{"formula": "MnPS3", "sg": "C2/m", "case": "+2% biaxial strain in the (001) plane, other dimensions held", "xc": "rev-vdW-DF2", "average nearest-neighbour interatomic distance [angstrom]": 2.163, "distance from phosphorus to the closest atom in its first coordination shell [angstrom]": 2.053, "maximum first-shell bond length around phosphorus [angstrom]": 2.203}
{"formula": "ordered W0.25Mo0.75O2", "sg": "P-6m2, no. 187", "case": "+2% axial strain in the [1-100] direction", "xc": "rev-vdW-DF2", "a-axis length [angstrom]": 2.859, "lattice constant c [angstrom]": 19.91, "D_calc [g/cm3]": 7.163, "average nearest-neighbour interatomic distance [angstrom]": 2.038, "distance from tungsten to the closest atom in its first coordination shell [angstrom]": 2.049, "maximum first-shell bond length around tungsten [angstrom]": 2.069}
{"formula": "HfSi2O6", "sg": "C2", "case": "+1.6% biaxial strain in the (001) plane", "xc": "PET-OMAD-S (machine-learned potential)", "volume [A^3/atom]": 15.9}
{"formula": "GeSi3C3Sn", "sg": "Cm, no. 8", "xc": "r2SCAN+D3(BJ)", "remark": "doubtful: it includes the strain energy of another functional's geometry", "E_f [eV/atom]": 0.21}
{"formula": "Ni3V2Ti", "sg": "P-3, no. 147", "xc": "DFT-PBE", "volume [A^3/atom]": 12.5}
{"formula": "Ni5Ru2Ge2Si2", "sg": "P3m1, no. 156", "xc": "MACE-MPA-0 (machine-learned potential)", "Voigt–Reuss–Hill shear modulus [GPa]": 39.16, "aggregate Young's modulus Y (VRH) [GPa]": 109.0, "elastic modulus C11 [GPa]": 274.5, "elastic modulus C12 [GPa]": 179.6, "elastic modulus C13 [GPa]": 103.8, "elastic modulus C33 [GPa]": 220.5}
{"formula": "AlMo2Ti", "sg": "Fm-3m, no. 225", "xc": "DFT-r2SCAN", "density of states within about 0.2 eV of the Fermi energy [states/eV per atom]": 1.394, "average vF [10⁵ m/s]": 3.203}
{"formula": "CrHf4N5", "sg": "I4/m, no. 87", "xc": "DFT-PBEsol", "magnetic moment [μB/atom]": 0.19}
{"formula": "Ti2WHf3N6", "sg": "C2/m, no. 12", "case": "in the unit cell of Hf3ZrTi2N6", "xc": "DFT-PBEsol", "density of states within about 0.4 eV of the Fermi energy [states/eV per atom]": 0.441}
{"formula": "Au2PCl", "sg": "R3m, no. 160", "xc": "DFT-r2SCAN", "density of states within about 0.2 eV of the Fermi energy [states/eV per atom]": 0.274, "average vF [10⁵ m/s]": 6.182}
{"formula": "GaIn2Sb3", "sg": "Pm, no. 6", "case": "-3% axial strain in the [001] direction", "xc": "PET-OMat-S (machine-learned potential)", "volume [A^3/atom]": 33.7}
{"formula": "Ta2La2O9", "sg": "C2/m, no. 12", "xc": "DFT-PBEsol", "volume [A^3/atom]": 14.7}
{"formula": "AlGaIn2O6", "sg": "P-6m2, no. 187", "case": "under biaxial strain of -0.75% in the (0001) plane", "xc": "DFT-PBEsol", "lattice strain Δd/d0 of the (0001) planes [%]": 0.678}
{"formula": "Ni4PbMn3O12", "sg": "Im-3", "xc": "PBE+U", "E_f [eV/atom]": -1.36}
{"formula": "Ti2SrBaO6", "sg": "Fm-3m, no. 225", "xc": "DFT-PBEsol", "me* [m0]": 0.55}
{"formula": "VN", "sg": "P6_3/mmc, no. 194", "case": "under biaxial strain of +1.5% in the (0001) plane", "xc": "DFT-PBE", "lattice strain Δd/d0 of the (0001) planes [%]": -0.546}
{"formula": "Mn2Fe2Co10NiPd", "sg": "I4/mmm", "xc": "DFT-PBEsol", "a-axis length [angstrom]": 4.985, "lattice constant c [angstrom]": 13.91, "D_calc [g/cm3]": 9.379, "average nearest-neighbour interatomic distance [angstrom]": 2.448, "distance from manganese to the closest atom in its first coordination shell [angstrom]": 2.436, "maximum first-shell bond length around manganese [angstrom]": 2.493}
{"formula": "TiZrHf2O8", "sg": "P-42m, no. 111", "case": "under biaxial strain of -1.5% in the (001) plane", "xc": "DFT (LDA)", "a-axis length [angstrom]": 4.911, "lattice constant c [angstrom]": 5.054, "D_calc [g/cm3]": 8.502, "average nearest-neighbour interatomic distance [angstrom]": 1.964, "distance from titanium to the closest atom in its first coordination shell [angstrom]": 1.847, "maximum first-shell bond length around titanium [angstrom]": 1.847}
{"formula": "Na3AsTe4", "sg": "P-42_1c, no. 114", "xc": "SevenNet-l3i5 (machine-learned potential)", "volume [A^3/atom]": 31.3}
{"formula": "Au7Zn", "sg": "P2/m", "case": "-1.5% uniaxial strain along [010]", "xc": "DFT-PBEsol", "maximum first-shell bond length around zinc [angstrom]": 2.876, "mean lateral strain ε_lat [%]": 0.632}
{"formula": "TiN", "sg": "Fm-3m, no. 225", "case": "in the unit cell of HfN", "lab value": "unstrained TiN (rock-salt, Fm-3m): bulk modulus = 318 GPa", "xc": "DFT-PBE", "incompressibility [GPa]": 106}
{"formula": "Ca4As2S", "sg": "P3m1, no. 156", "xc": "SevenNet-0 (machine-learned potential)", "lowest q = 0 optical phonon frequency ν_opt (minus sign if imaginary) [cm⁻¹]": 42.46}
{"formula": "HgFe3C", "sg": "Pm-3m, no. 221", "xc": "LAK", "remark": "doubtful", "volume [A^3/atom]": 13.1}
{"formula": "Ba2ZrSnO6", "sg": "P4/mmm", "case": "-2% uniaxial strain along [001]", "lab value": "unstrained BaZr0.5Sn0.5O3 (alloy, Pm-3m): band gap = 4.2 eV (UV-vis diffuse reflectance at room temperature)", "xc": "DFT-PBE", "calculated lowest direct bandgap [eV]": 2.882}